## nickel palladium antimonide Ni2Pd7Sb (C2/m, no. 12), (001) surface plane
r2SCAN meta-GGA results
E_surf: 1.19 J/m2

## Ti5W3In2 (Pmmm)
r2SCAN meta-GGA results
mass per unit volume: 9.86 g/cm³
formation energy with respect to competing phases: 41 meV atom⁻¹
atomization energy per atom: 5.36 eV atom⁻¹
DOS at the Fermi level: 0.69 per eV per atom

## FHg2I (P-421m, no. 113)
r2SCAN+rVV10 results
ΔHf: -0.78 eV atom⁻¹

## lithium iron cobalt arsenide Li7Fe4Co4As8 (Pmm2, no. 25)
r2SCAN meta-GGA results
ΔHf: -0.43 eV atom⁻¹

## Y2TaO5 (C2/m)
r2SCAN meta-GGA results
theoretical minimum direct energy gap: 1.24 eV

## bixbyite In2O3 (Ia-3, no. 206), without spin polarization
r2SCAN+rVV10 results
V/N: 13.0 Å3/atom
experiment: In2O3 (Ia-3): volume = 12.94 Å³/atom (diffraction)

## FeGeMnO4 (Pnma, no. 62)
r2SCAN+U+rVV10 results
mass per unit volume: 4.97 g/cm³
formation energy with respect to competing phases: 20 meV atom⁻¹

## B2P4Si (I-4, no. 82)
r2SCAN+rVV10 results
V/N: 15.2 Å3/atom

## ZrMnOs (Imma)
r2SCAN+DMFT at 600 K with a fixed double counting, paramagnetic results
DMFT spectral gap in the paramagnetic state: 0.0 eV
largest DMFT instantaneous on-site magnetic moment (z component): 2.44 Bohr magnetons
largest PM-state long-lived site magnetic moment along one axis calculated with DMFT: 1.44 Bohr magnetons

## barium titanium palladium arsenide BaTi2PdAs4 (P-1, no. 2)
r2SCAN meta-GGA results
V/N: 21.5 Å3/atom

## TaPtCu intermetallic (Pnma, no. 62)
r2SCAN meta-GGA results
ΔHf: -0.42 eV atom⁻¹

## TiNiGe (P3m1)
r2SCAN meta-GGA results
magnetic moment: 0.00 μ_B/atom

## Sc2MgFeRh2 intermetallic (P-3m1, no. 164), j: 0.4, double counting: fixed, bands: r2scan, kelvin: 600
r2SCAN+DMFT at 600 K with J = 0.4 eV and a fixed double counting, paramagnetic results
DMFT spectral gap in the paramagnetic state: 0.0 eV
DMFT quasiparticle mass enhancement m*/mb: 1.30
Sommerfeld coefficient γ per formula unit from DMFT: 12.2 mJ/(mol K²)
largest PM-state long-lived site magnetic moment along one axis calculated with DMFT: 0.38 Bohr magnetons
largest DMFT instantaneous on-site magnetic moment (z component): 1.47 Bohr magnetons

## Sr3ZrO5 (P-4n2)
r2SCAN meta-GGA results
mass per unit volume: 4.98 g/cm³
formation energy with respect to competing phases: 53 meV atom⁻¹
atomization energy per atom: 6.07 eV atom⁻¹

## manganese zirconium oxide MnZrO3 (P63cm, no. 185)
r2SCAN+U results
theoretical minimum direct energy gap: 2.71 eV

## chalcopyrite As2MgSi
diffusion Monte Carlo on cohesion (with LDA's fixed nodes) results
cohesive energy E_coh from diffusion quantum Monte Carlo: 3.40 eV atom⁻¹